First-principles data

At the EV93 level, the S_{W}× defect (next to 6 Te) in ordered WS₀.₅Te₁.₅ (space group Pmn2₁) (24-atom simulation cell) shows a calculated highest occupied to lowest unoccupied eigenvalue gap of 0.000 eV.

According to r²SCAN+D3(BJ), the I_{S} defect (site 3 of 7) in TaW₃S₇Te (space group P1) (1 out of 14) has a density of states N(E) averaged over approximately EF ± 0.4 eV of 0.174 states/eV per atom.

According to hybrid DFT (HSE06), Ba₃SmInS₆ (space group R3̄c) (remark: doubtful) has a calculated maximum gap around the Fermi energy of 2.182 eV and a calculated highest occupied to lowest unoccupied eigenvalue gap of 2.182 eV.

At the PBEsol+SOC level, the (0001) face of MgCoO₃ (space group R3̄) (t_film = 9.0 Å) (remark: doubtful: it includes the strain energy of another functional's geometry) shows a surface energy γ of 0.83 J m⁻².

At the DFT (PBEsol) level, the v_{O}× defect (next to 2 Hf) in Ba₃Hf₂VO₉ (space group P3̄m1) (30-atom cell, chemical potentials of the pure elements) (remark: doubtful) shows a formation energy E_f of 5.80 eV.

According to hybrid DFT (HSE06), Ge substituting for Hg in Cu2HgSnS4 (space group I-42m) (1 in 4) has a calculated maximum gap around the Fermi energy of 0.541 eV and a calculated highest occupied to lowest unoccupied eigenvalue gap of 0.541 eV. Measurements on undoped Cu2HgSnS4 (I-42m) find a band gap of 0.83 eV (powder, UV/Vis/NIR diffuse reflectance).

According to DFT (PBEsol), the (010) face of Ba₂ZnSn (space group P2₁/m) (t_film = 7.2 Å) has a vacuum work function of 2.77 eV.

According to SevenNet-l3i5+D3(BJ) (machine-learned potential), ordered Zr₀.₅Ti₀.₅O₂ (space group C2/m) has a heat of formation of -3.16 eV per atom. Measurements on ZrTiO4 (alloy, Pbcn) find a formation enthalpy of -2024 kJ/mol (298 K, oxide-melt solution calorimetry).